Simulation summary

1. MoReSe4 in Cm: LDA density of states within about 0.2 eV of the Fermi level 0.386 states/eV per atom
2. 2H-tungsten(IV) selenide in P63/mmc, under biaxial strain of -0.75% in the (0001) plane: rev-vdW-DF2 (remark: without LO-TO splitting) top optical phonon 302 cm⁻¹ [experiment: unstrained WSe2 (P63/mmc): highest zone-centre phonon 310 cm⁻¹ (resonant Raman scattering)]